Computed values

* α-quartz SiO₂: r²SCAN+D3(BJ) calculated smallest direct gap 6.876 eV [measured: SiO2 (P42/mnm): optical gap = 8.75 eV (single crystal, 290 K, optical absorption threshold)]